We ran PBE on BiLiCl6 [R-3] (+1% strain applied along the [0001] axis) and found that its ΔE vs. the undeformed cell is 0.146 meV/atom and its uniaxial stress σ (positive in tension) is 0.189 GPa.
When Ti2NbHfSi4 [Pmmm] (under 7.5 GPa) is calculated with PBEsol, the a is 3.569 angstrom, the lattice constant b is 4.299 angstrom, the cell length c is 7.549 angstrom, the density ρ is 6.874 g cm⁻³, the mean nearest-neighbour (NN) spacing is 2.586 angstrom and the min. Hf–1NN distance is 2.644 angstrom.
When PbCdSeTe [R3m] is calculated with PBE, the computed minimum direct band gap is 0.836 eV.
We ran PBE on SnSiO4 [F-43m] (remark: doubtful) and found that its orientationally averaged effective hole mass (harmonic average) is 2.542 m₀.
We ran PBEsol on Nowotny–Juza lithium zinc nitride and found that its Voigt–Reuss–Hill shear modulus is 93.04 GPa, its E_VRH is 224.1 GPa, its stiffness matrix element C11 is 291.6 GPa, its stiffness matrix element C12 is 43.73 GPa and its stiffness matrix element C44 is 76.69 GPa.
When Au2Ge [P63/mmc] is calculated with PBEsol, the average DOS within approximately ±0.2 eV of the Fermi level is 0.280 states/eV per atom.
Experiment gives unstrained NbPO5 (P4/n) a volume of 11.97 Å³/atom (298 K, diffraction). When niobium oxyphosphate [P4/nmm] ((001) biaxial strain, ε = -1%) is calculated with PBE, the volume is 12.5 Å3/atom.
When Sn2Au3Ni3 [R-3m] ((11-20) biaxial strain, ε = +0.75%) is calculated with PET-OMat-S (machine-learned potential), the ΔE vs. the undeformed cell is 0.455 meV/atom and the mean biaxial stress (tension positive) is 0.546 GPa.
When Cu2Ir [P-3m1] is calculated with PET-OMat-S (machine-learned potential), the volume is 13.0 Å3/atom.
We ran PBEsol on VCoAsO6 [Cc] and found that its density ρ is 4.047 g cm⁻³, its mean nearest-neighbour (NN) spacing is 1.722 angstrom, its a is 10.00 angstrom, its lattice constant b is 8.908 angstrom, its cell length c is 5.503 angstrom and its lattice parameter β (conventional cell) is 109.9 °.
We ran TPSS on cesium hexachlororuthenate(IV) [Fm-3m] (+1.5% strain applied along the [001] axis) and found that its magnetic moment per atom is 0.22 μB/atom.
When HfSiC2 [R3m] ((0001) biaxial strain, ε = +0.75%) is calculated with PBE, the lowest ω_opt(Γ) (< 0 if imaginary) is 134.6 cm^-1, the average electronic part of the relative permittivity is 11.70 and the directionally averaged long-wavelength refractive index is 3.421.
When Mg3Sb2As2P2 [Cmm2] (+1% uniaxial deformation along [010], cell otherwise fixed) is calculated with r2SCAN, the mean nearest-neighbour (NN) spacing is 2.659 angstrom, the min. As–1NN distance is 2.687 angstrom and the d_max from As to its first coordination shell is 2.811 angstrom.
When HfSi3CGe3 [Pmm2] is calculated with PET-OMAD-S (machine-learned potential), the lowest ω_opt(Γ) (< 0 if imaginary) is 36.09 cm^-1.
We ran PBEsol on MnCoNi6 [P4/mmm] and found that its a is 3.486 angstrom, its cell length c is 7.003 angstrom, its density ρ is 9.095 g cm⁻³ and its mean nearest-neighbour (NN) spacing is 2.448 angstrom.
When TaVSe4 [Cmmm] (+0.75% strain applied along the [001] axis) is calculated with PBE, the computed band-gap energy is 0.00 eV.